Computed values

Compound, Space group, System, Functional, Cell volume per atom [Å³ per atom], measured
Ga2AlP3, I-4m2, -, RPBE, 21.7, -
B20 PtAl, -, -, SevenNet-l3i5 (machine-learned potential), 14.9, -
hcp Mg, P63/mmc, -, LDA, 21.6, volume = 23.24 Å³/atom (diffraction)
Sc2InAlN4, Cmmm, -, r2SCAN, 11.0, -
ZrMoN, P3m1, -, r2SCAN, 14.1, -
pyrite-type rhodium diselenide, Pa-3, -, PBE, 18.9, volume = 17.84 Å³/atom (diffraction)
zinc-blende boron nitride, -, -, WC, 5.9, volume = 5.91 Å³/atom (diffraction)
CuZnSTe, R3m, -, PET-OMat-S (machine-learned potential), 22.5, -
cubic Laves phase SrRh2, -, -, PBEsol, 18.4, -
GaBAs2, R3m, uniaxial strain ∥ [0001]: +1.5%, PET-OMat-S (machine-learned potential), 18.8, -
Li2AuSn, F-43m, -, PBEsol, 16.7, volume = 16.68 Å³/atom (diffraction)
rutile-type silicon(IV) oxide, -, -, PET-OMat-S+D3(BJ) (machine-learned potential), 7.9, "volume = 7.77 Å³/atom (300 K, diffraction)"
MgZnO2, P3m1, -, r2SCAN, 11.8, -
TiVC2, P-4m2, -, PBEsol, 11.9, -
Y4SeS3, Pm-3m, -, LDA, 20.6, -
InAlP2, P-4m2, -2.4% uniaxial strain along [100], PBEsol, 22.5, -
vacancy-ordered double perovskite rubidium hexabromopalladate(IV), Fm-3m, -, PBEsol, 30.5, volume = 27.94 Å³/atom (diffraction)
Al, R-3m, -, r2SCAN, 23.3, Al (Fm-3m): volume = 16.60 Å³/atom (diffraction)
AlB2-type LuB2, P6/mmm, -, PBEsol, 10.9, volume = 11.26 Å³/atom (diffraction)
AlSb (aluminium antimonide), -, at 0.5 GPa, WC, 29.3, AlSb (F-43m) at ambient pressure: volume = 28.86 Å³/atom (diffraction)
Ga2PAs, R-3m, -, PET-OMat-S (machine-learned potential), 18.4, -
zinc-blende BP, F-43m, -, r2SCAN, 11.6, volume = 11.68 Å³/atom (diffraction)
In3N2P, P3m1, -, PBEsol, 18.4, -
Al2BAs3, I-4m2, -, PET-MAD-S 1.6 (machine-learned potential), 19.7, -